Simulation summary

Within DFT (PBEsol), Ra₄AsP₃H₄ in R3m, #160 is found to have a transverse acoustic velocity vT in polycrystalline form of 1.698 km s⁻¹ and a Debye characteristic temperature from elastic data of 189.7 K.
Within LAK, ZrPdSi in Pnma, #62 (remark: doubtful: it includes the strain energy of another functional's geometry) is found to have an E_f of -0.92 eV/atom.
Within DFT (PBEsol), CuGaSiSe₄ in I4̄, #82 is found to have a lowest zone-center optical phonon frequency (negative if imaginary) of 72.59 1/cm, an average high-frequency dielectric constant of 8.934 and a polarization-averaged long-wavelength refractive index of 2.989.
Within optB86b-vdW, NaLiBe₂As₂ in P3̄m1, #164 is found to have an E_f of -0.45 eV/atom.
TaSnS3Se in P3m1 was studied in DFT-LDA, where its volume per atom equals 20.2 Å^3/atom.
Within GFN1-xTB (tight binding), V₄C₃ in Cmmm, #65 is found to have a lowest zone-center optical phonon frequency (negative if imaginary) of 149.6 1/cm.
Ba₂AuP in Fm3̄m, #225 (under biaxial strain of +1.5% in the (111) plane, other dimensions fixed) was studied in hybrid DFT (HSE06), where its theoretical lowest direct bandgap equals 1.320 eV.
Within DFT (r2SCAN), CaScSe₂ in P4/mmm, #123 is found to have a volume per atom of 22.9 Å^3/atom.
Cr₄N in Cmmm, #65 was studied in MACE-MPA-0 (machine-learned potential), where its bulk modulus B equals 258 GPa.
Within vdW-DF2, CaAuZn₃ in I4mm, #107 is found to have a density of states within about 0.2 eV of the Fermi energy of 0.496 states/eV per atom.
LaLuCu2O4 in P-3m1 was studied in SevenNet-l3i5+D3(BJ) (machine-learned potential), where its bulk modulus B equals 108 GPa.
Li3Sc3Ag3Al2Ga in Imm2 (+0.5% biaxial strain in the (001) plane) was studied in r²SCAN+D3(BJ)-ATM, where its total energy per atom referenced to zero strain equals 0.302 meV atom⁻¹ and its avg. in-plane stress (+ = tension) equals 0.586 GPa.
Sr₅Mg₃Ge₄ in P4̄3m, #215 was studied in DFT (r2SCAN), where its transverse acoustic velocity vT in polycrystalline form equals 1.824 km s⁻¹ and its Debye characteristic temperature from elastic data equals 194.1 K.
CdZnSe₂ in Pmc2₁, #26 was studied in DFT-LDA, where its theoretical E_gap equals 0.76 eV. In the lab, CdZnSe2 (alloy, F-43m) shows a band gap of 2.1 eV (experimental value quoted from Adachi's 2009 compilation).
AuRhTe₂ in R3̄m, #166 was studied in optB88-vdW, where its volume per atom equals 27.5 Å^3/atom.
Rh₂In₂Sn in P3̄m1, #164 was studied in mBEEF, where its volume per atom equals 18.9 Å^3/atom.
Within HISS, Rb₂AsOF₅ in I4mm, #107 is found to have a theoretical E_gap of 6.52 eV.
Within r²SCAN-L, Ni₂PdSe₄ in Cmmm, #65 (remark: doubtful: it includes the strain energy of another functional's geometry) is found to have an E_f of -0.20 eV/atom.
Within B3LYP, Ca2CdWO6 in R3 is found to have a theoretical E_gap of 4.94 eV.
CaMg₃Bi₂N₆ in P1, #1 was studied in PET-OMat-S (machine-learned potential), where its E_f equals -0.15 eV/atom.
Within DFT (PBEsol), MgCdZn₄O₆ in Pmm2, #25 is found to have an E_f of -1.57 eV/atom.
Within DFT (r2SCAN), InGa₂AlSb₄ in I4̄2m, #121 is found to have a me* of 0.04 mₑ.
Within DFT (r2SCAN), Ba₃Y in P6̄m2, #187 (remark: doubtful) is found to have an electron-phonon resistivity at 300 K of 267.3 uOhm cm.
Within HSEsol, Ca₂AgIn in P4/mmm, #123 (remark: doubtful) is found to have an avg. Fermi velocity vF of 4.777 10⁵ m/s.